First-principles data

Formula, Space group, System, Method, Remark, Result, observed
YAl2Si2, P-3m1, at 8 GPa, PBEsol, -, V/N 18.1 Å³/atom, YAl2Si2 (P-3m1) at ambient pressure: volume 20.06 Å³/atom (diffraction)
ordered Ga₀.₇₅Al₀.₂₅P, R3m, at p = 6 GPa, PBE, -, harmonic mean of the directional hole effective masses 0.282 mₑ, -
Fe₂CoPt₂Cu₃, Pmm2, -, PET-OMat-S (machine-learned potential), without LO-TO splitting, highest optical phonon frequency at Γ 241 cm⁻¹, -
4H-SiC, P6₃mc, +2% isotropic strain within the (11-20) plane, PBE, -, V/N 10.9 Å³/atom, unstrained SiC (R3m): volume 10.35 Å³/atom (diffraction)
TaW₂MoSi₈, P2/m, -, PET-MAD-S 1.6 (machine-learned potential), -, shear modulus (VRH average) 161.8 GPa; E_VRH 374.7 GPa; Poisson's ratio from the Hill-averaged bulk and shear moduli 0.157; isotropic aggregate V_P 6.696 km s⁻¹; transverse sound velocity v_t of the polycrystalline aggregate 4.270 km s⁻¹; Debye characteristic temperature from elastic data 586.1 K, -
Sc₂InAl₃Cu₃O₁₂, Cm, -, PBEsol, -, computed band gap E_g 0.00 eV, -
rock-salt ZrN, Fm-3m, -, revPBE, -, V/N 12.3 Å³/atom, volume 11.99 Å³/atom (diffraction)
ZrS2, P-3m1, -, LDA, -, computed band gap E_g 0.53 eV, band gap 1.68 eV (1T)
Pb2Ga2Te5, P-3m1, -, MS2, -, computed band gap E_g 0.00 eV, -
Suzuki phase Li₆MgF₈, -, +1% isotropic strain within the (110) plane, PET-MAD-S 1.6 (machine-learned potential), -, V/N 9.1 Å³/atom, -
Ge₅HfN₈, Pm, -, PBE, -, K_0 152 GPa, -
ordered GaP₀.₇₅As₀.₂₅, Amm2, "+2.25% strain along [100], no Poisson relaxation", LDA, -, computed minimum direct band gap 1.109 eV, -
NbAs, I4₁md, -, SevenNet-l3i5 (machine-learned potential), -, V/N 17.9 Å³/atom, volume 17.39 Å³/atom (diffraction)
PtSTe, -, sheet, r2SCAN, doubtful, IP 3.61 eV, -
fcc Ta, -, -, AM05, -, V/N 18.1 Å³/atom, Ta (P-421m): volume 18.34 Å³/atom (diffraction)
InAlPAs, R3m, -, PBEsol, -, a 4.090 Å; lattice parameter c 19.97 Å; density 4.266 g/cc; mean distance to the closest neighbouring atom 2.431 Å, -
Mg2GeSnO6, Cc, -, r2SCAN, -, m_e* 0.39 mₑ, -
Ta₄Ti₂N₃, C2/m, -, MACE-MPA-0 (machine-learned potential), -, softest optical mode frequency at q = 0 (negative if unstable) 109.0 cm⁻¹, -
Pd₄BC, I422, -, PBEsol, -, electronic DOS in a window of about ±0.2 eV centered on the Fermi energy 0.408 states/eV per atom, -
YAlSe₃, P6₃/mmc, -, PBEsol, -, formation energy from the elements -1.24 eV/atom, -
Co2Au, P63/mmc, at 6 GPa, LDA, -, electronic DOS in a window of about ±0.2 eV centered on the Fermi energy 1.633 states/eV per atom; DOS spin polarization near E_F -79.38 %; largest local spin magnetic moment μ_spin 1.774 μB, -
Si2AsP, -, "sheet, +1% biaxial strain in its plane", PET-OMAD-S (machine-learned potential), -, "strain energy 1.811 meV per atom; average in-plane stress σ_2D (+ tensile, − compressive) 0.913 N/m", -
KZnP, P6₃/mmc, -1% isotropic strain within the (0001) plane, PET-OMat-S+D3(BJ) (machine-learned potential), -, strain energy 2.302 meV per atom; average of the two in-plane principal stresses (tension taken as positive) -1.605 GPa, -
Au₂BiSbSe₄, Cc, with the lattice vectors of Au₂BiSbS₄, PBE, -, computed band gap E_g 0.82 eV, -